Task: estimate the DFT (r2SCAN) result for BaPd2As2 in P4/mmm.
Answer: average volume per atom 22.3 Å^3/atom

Task: estimate the SevenNet-0 (machine-learned potential) result for TiRu2IrO8 in P2/m (-0.8% uniaxial strain along [100]).
Answer: average volume per atom 10.8 Å^3/atom

Q: What does MACE-MPA-0 (machine-learned potential) give for Sc₃GaAlN₅ in Cm?
A: The average volume per atom is 10.6 Å^3/atom.

Task: estimate the DFT (PBEsol) result for AgCuAl2 in Pmmm.
Answer: average volume per atom 14.6 Å^3/atom

Q: What does PET-MAD-S 1.6 (machine-learned potential) give for LiCu in R-3m?
A: The average volume per atom is 12.1 Å^3/atom.

Task: estimate the MACE-MPA-0 (machine-learned potential) result for BAl₃As₄ in Amm2.
Answer: average volume per atom 21.1 Å^3/atom

Q: What does DFT (PBE) give for CaF₂ in Pnma?
A: The average volume per atom is 12.9 Å^3/atom.
Experiment gives CaF2 (Fm-3m) a volume of 13.50 Å³/atom (100 K, diffraction).

Q: What does MEAM (force field) give for Fe₁₃Mn₃ in P4/mmm?
A: The average volume per atom is 11.8 Å^3/atom.